compound & space group & case & observed & method & remark & result \\
\hline
YLuBiO$_2$ & Cmmm & 1/1 superlattice & - & DFT (r2SCAN) & - & volume per atom 20 Å³ per atom \\
LaScZr$_2$P$_4$ & P2$_1$/m & 2/2 superlattice & - & hybrid DFT (HSE06) & - & mean density of states in a window of roughly ±0.4 eV centred on E$_F$ 0.286 states/eV per atom \\
SmScAs$_2$ & R$\bar{3}$m & - & - & DFT (LDA) & - & mean density of states in a window of roughly ±0.4 eV centred on E$_F$ 2.367 states/eV per atom; near-E$_F$ spin polarization 87.73 %; largest on-site spin moment 5.375 Bohr magnetons \\
CsCl-type NiMn & - & - & - & PET-OMat-S (machine-learned potential) & - & bulk elastic modulus 162 GPa \\
aluminium arsenide & P4$_2$/mnm & - & AlAs (sphalerite, F-43m): density 3.732 g/cm³ (293 K, X-ray density) & hybrid DFT (HSE06) & - & a 6.900 angstrom; c-axis length 4.030 angstrom; density ρ 3.528 g/cm3; average nearest-neighbor distance ⟨d$_{NN}$⟩ 2.442 angstrom; average distance between As and its 4 nearest neighbours 2.459 angstrom \\
TaWRh$_4$Ni$_2$ & Amm2 & 3/3 superlattice & - & DFT (PBEsol) & - & volume per atom 13 Å³ per atom \\
molybdenum diphosphide & Cmc2$_1$ & - & - & PET-OMAD-S (machine-learned potential) & - & ΔE$_f$ -0.6 eV per atom \\
Cs$_2$BaSrSb$_2$ & Pmma & 2/2 superlattice & - & DFT (LDA) & - & effective mass of electrons 0.20 m_e \\
CsRb$_3$Pt$_2$Bi$_4$ & Amm2 & - & - & DFT (r2SCAN) & - & volume per atom 39 Å³ per atom \\
HfTiFe$_4$Al$_2$ & P4/nmm & 2/2 superlattice & - & PET-OMat-S (machine-learned potential) & - & ΔE$_f$ -0.4 eV per atom \\
ordered GeAs$_{0.5}$P$_{0.5}$ & Amm2 & 1/1 superlattice & - & DFT (LDA) & - & mean density of states in a window of roughly ±0.4 eV centred on E$_F$ 0.262 states/eV per atom \\
AuAlZn & P4/mmm & 4/4 superlattice & - & DFT (LDA) & doubtful: it includes the strain energy of another functional's geometry & ΔE$_f$ -0.2 eV per atom \\
LaAg$_2$Pb$_2$ & I4/mmm & - & - & MS-PBEl & - & mean density of states in a window of roughly ±0.4 eV centred on E$_F$ 0.328 states/eV per atom \\
WPt & Pmma & - & - & DFT (LDA) & - & calculated band gap 0.0 eV \\
B2 Mo$_{0.5}$W$_{0.5}$ & Pm$\bar{3}$m & 1/1 superlattice & - & hybrid DFT (HSE06) & - & calculated band gap 0.0 eV \\
ordered AlSb$_{0.5}$As$_{0.5}$ & P$\bar{4}$2$_1$m & 2/2 superlattice & - & EV93 & - & k at 193 nm 2.437; polarization-averaged long-wavelength refractive index 3.061 \\
NbAu4Ag & P4/mmm & - & - & DFT (r2SCAN) & - & a 2.938 angstrom; c-axis length 12.15 angstrom; density ρ 15.66 g/cm3; average nearest-neighbor distance ⟨d$_{NN}$⟩ 2.878 angstrom; average distance between Nb and its 12 nearest neighbours 2.889 angstrom \\
NiTi & P21/m & - & - & DFT (PBEsol) & - & average distance between Ti and its 7 nearest neighbours 2.527 angstrom \\
L12 CrPt$_3$ & - & - & - & DFT (PBEsol) & - & ΔE$_f$ -0.2 eV per atom \\
Nb$_3$Si & Pmmn & - & Nb3Si (Pm-3n): band gap 0 eV (a metal, no gap) & TPSS & - & calculated band gap 0.0 eV \\
BaSrCd$_2$Sb$_4$ & P4mm & 1/1 superlattice & - & DFT (r2SCAN) & - & volume per atom 31 Å³ per atom \\
ScInO$_3$ & R3c & - & - & DFT (r2SCAN) & - & ΔE$_f$ -2.8 eV per atom \\
InGaSe$_3$ & R3m & - & - & rev-vdW-DF2 & - & ΔE$_f$ -0.5 eV per atom \\
AlB2 & P6/mmm & - & formation enthalpy -16 kcal/mol, or -0.231 eV/atom (298 K) & PBEsol+SOC & - & ΔE$_f$ -0.1 eV per atom \\